Within SevenNet-0 (machine-learned potential), Na2ScInCl6 (R3) (R3 chemical order, 50% hetero-pairs) is found to have an energy of formation of -1.84 eV per atom.
Within PBE0@PBE, Na3CaYTe4 (P-43m) is found to have a calculated smallest direct gap of 4.121 eV.
CaScAl6 (P4/mmm) was studied in N12, where its energy of formation equals -0.31 eV per atom.
LaAgO3 (Ama2) was studied in PBEsol, where its volume equals 14.6 Å³ per atom.
Within EV93, Sc4CoAg3 (P4/mmm) (+3.6% uniaxial strain along [001], other dimensions held) is found to have a net moment of 0.06 μB per atom.
Nb3Cr5 (Cmmm) (in the unit cell of V3Cr5) was studied in PBEsol, where its mean distance to the nearest neighbour equals 2.451 Å and its mean distance from the Nb site to its 8 nearest neighbours equals 2.480 Å.
Within PBEsol, Ba3As2O8 (R-3m) is found to have a volume of 15.5 Å³ per atom. In the lab, Ba3As2O8 (R-3m) shows a volume of 15.63 Å³/atom (diffraction).
Sr2PtPd3Ga4 (P-4m2) was studied in PET-OMat-S (machine-learned potential) (remark: without LO-TO splitting), where its top optical phonon equals 194 cm⁻¹.
SrTiNiAs2 (I-4m2) was studied in PBEsol, where its volume equals 19.6 Å³ per atom.
Within MACE-MPA-0 (machine-learned potential), LaPdAs (I41md) is found to have a shear modulus (Hill average) of 28.50 GPa, a Young's modulus (Hill average) of 76.90 GPa, an elastic constant C11 of 118.0 GPa, an elastic constant C12 of 58.60 GPa, an elastic constant C13 of 66.04 GPa and an elastic constant C33 of 157.0 GPa.
Within PBEsol, Nb2RuCo3 (R-3m) is found to have a volume of 13.0 Å³ per atom.
akimotoite (MgSiO3) (R-3) (biaxially strained by -3% in the (11-20) plane) was studied in HSE06, where its lattice constant c equals 13.14 Å, its density equals 3.993 g/cm³, its mean distance to the nearest neighbour equals 1.783 Å, its shortest distance from Si to its first shell of neighbours equals 1.734 Å, its longest distance from Si to its first shell of neighbours equals 1.839 Å and its strain normal to the (11-20) plane equals 1.677 %. Experimentally, unstrained MgSiO3 (R-3) has a = 4.729, c = 13.561 Å (single crystal, single-crystal X-ray diffraction). Experimentally, unstrained MgSiO3 (akimotoite, R-3) has a density of 3.8 g/cm³.
ordered K1.5Na0.5AuAs (Pm) (under an applied pressure of 8 GPa) was studied in HLE17, where its calculated band gap equals 1.53 eV.
Within LDA, WO3 (P2_1/c) is found to have a hole mass (harmonic mean over directions) of 2.103 m_e.
Nb5C4N (R-3m) (at 10 GPa) was studied in PBEsol, where its volume equals 10.6 Å³ per atom.
Within r2SCAN, Hf4CrC2Te (P-6m2) is found to have a density of states within about 0.2 eV of the Fermi level of 0.353 states/eV per atom, a spin polarisation near the Fermi level of 5.18 % and a largest spin moment on one atom of 3.529 μB.